1. A-lanthanum(III) oxide, tungsten-for-lanthanum substitution: r2SCAN with HSE06 band edges (remark: further charges may be stable) luminescence band width at 300 K for capture of a hole by the defect with charge +2 0.67 eV
2. TiCoIrGe (I-4m2), 193Ir Mössbauer spectrum: r²SCAN QS(Ir) -0.01 mm/s, main component V_zz of the EFG tensor at Ir -0.087 ×10²¹ V/m², Ir-site field-gradient asymmetry parameter 0.00
3. Sc3IrB7 (Cmcm): r²SCAN main component V_zz of the EFG tensor at Ir 2.80 ×10²¹ V/m², Ir-site field-gradient asymmetry parameter 0.64, unsigned quadrupole coupling constant (QCC) of Ir 55.2 MHz, frequency of the uppermost Ir NQR line 29.4 MHz
4. Ca4SiN4 (P21/c), silicon-site vacancy, under the most favorable growth conditions for the defect: r2SCAN with HSE06 band edges ΔE_f(q = 0) with the Fermi energy at the VBM 4.40 eV
5. Ca3IrAl3Ge2 (P-62m): r²SCAN Ca-site field-gradient asymmetry parameter 0.14, main component V_zz of the EFG tensor at Ir -15.4 ×10²¹ V/m², Ir-site field-gradient asymmetry parameter 0.00
6. CeCl2F (C2/c): r2SCAN+U shifted to the HSE06 gap zero-frequency electronic refractive index 1.70, ε_inf 2.90, RI at 589 nm 1.72, Δn (long-wavelength limit) 0.060, optical birefringence at 589 nm 0.064, Abbe number V_d 60
7. beta-gold monoselenide (C2/m), 197Au Mössbauer spectrum: r²SCAN QS(Au) -3.73 mm/s, main component V_zz of the EFG tensor at Au -33.8 ×10²¹ V/m², Au-site field-gradient asymmetry parameter 0.49
8. CrRh6Al (P4/mmm): r2SCAN+SOC MAE/V 0.32 MJ/m³, E_MAE 0.22 meV per magnetic atom
9. Fe2ZrGa (Pmma): r2SCAN+SOC μ_orb of Zr (spins ∥ c) -0.012 Bohr magnetons, μ_orb of Ga (spins ∥ c) 0.000 Bohr magnetons, orbital moment of Zr for a-axis magnetisation -0.011 Bohr magnetons, orbital moment of Ga for a-axis magnetisation -0.003 Bohr magnetons
10. Hf3Fe2In3 (P-62m): r²SCAN Curie temp. 449 K, mean-field estimate of the ordering temperature 592 K, θ_CW 592 K
11. Zn(0001) on top of CuS(0001): r2SCAN+rVV10 work of separation W_sep 1.05 J m⁻², smallest cross-interface atomic separation 2.43 Å, V_CPD -1.40 eV
12. Rb4CmF10 (P-1): r²SCAN μ_Cm 5.02 Bohr magnetons
13. hcp dysprosium: PBE0 average volume per atom 33.1 A^3/atom; vs lab value: volume 31.53 Å³/atom (49 K, diffraction)
14. MnV2O4 (I41/a): HSE06 calculated lowest direct bandgap 2.86 eV
15. Zr3FeC (Cmcm): r2SCAN+SOC MAE/V 0.38 MJ/m³
16. RbBa2CeBr8 (P2/m): HSE06 maximum magnitude of the atomic-sphere moment μ(Ce) 0.99 Bohr magnetons
17. Zn3BeO4 (Pmn21), gadolinium-for-zinc substitution, crystallographic site 2a located at 0, 0.15, 0: r2SCAN with HSE06 band edges (remark: further charges may be stable; 4f levels left out) E(1+/0) - E_VBM 3.43 eV, E_CBM - E(1+/0) 0.06 eV
18. CaTcO3 (Pnma): r2SCAN+SOC μ_orb of Tc (spins ∥ c) -0.038 Bohr magnetons, orbital moment μ_L of Tc for b-axis magnetisation -0.038 Bohr magnetons
19. Ag2HgSnTe4 (I-42m): r2SCAN+rVV10 main component V_zz of the EFG tensor at Hg 4.11 ×10²¹ V/m², Hg-site field-gradient asymmetry parameter 0.00, unsigned quadrupole coupling constant (QCC) of Hg 38.5 MHz, frequency of the uppermost Hg NQR line 19.2 MHz
20. PZT 75/25 (Pb4Zr3TiO12) (P1), titanium-on-zirconium antisite, crystallographic site 1a located at 0.14, 0.69, 0.37: HSE06 E(0/2-) - E_VBM 3.58 eV, E_CBM - E(0/2-) 0.39 eV
21. 4H-SiC/amorphous Al0.7Si0.3O0.37N0.86 interface: r²SCAN (remark: a learned potential made the glass) density of the insulating layer 2.993 g/cm3, optical dielectric constant of the insulator 3.777
22. MgPtNbO6 (P42nm): HSE06 calculated band-gap energy 0.22 eV
23. Zn4B6O13 (I-43m), Ge on B's site, in the growth that favours it most: r2SCAN with HSE06 band edges E_form (E_F at midgap) 0.84 eV
24. CaIr(BO3)2 (R-3): r2SCAN shifted to the HSE06 gap RI at 589 nm 1.92
25. ScTaPt2 (Amm2): r²SCAN unsigned quadrupole coupling constant (QCC) of Ta 150 MHz, frequency of the uppermost Ta NQR line 29.7 MHz
26. SrCaN2 (C2/m), at T = 300 K: r²SCAN median group velocity v_g of the heat carriers in the direction of maximum thermal conductivity 2.1 km/s, median relaxation time of heat-carrying phonons along the highest-κ direction 6.2 ps
27. AlGeP (P3m1): HSE06+SOC Seebeck coefficient at zero doping and T = 600 K -76 μV K⁻¹
28. Ir(111) in contact with AlPO4(10−12): r2SCAN+rVV10 with HSE06 band edges electron barrier height 3.61 eV
29. K3Cr(PO4)2 (C2/m): r2SCAN+SOC orbital magnetic moment of chromium with spins along [0.06 −0.02 1] -0.028 Bohr magnetons, orbital magnetic moment of chromium with spins along [−1 1 0.08] -0.026 Bohr magnetons
30. MoN contact on Si(110): r²SCAN interfacial energy -0.68 J m⁻²
31. ScIn(AsO4)2 (I-4m2): r²SCAN polaron mass for holes 12 m_e
32. NiB(110) on top of Sb2Se3(100): r2SCAN+rVV10 (remark: this method failed a lab check: work of separation) work of separation W_sep 0.93 J m⁻²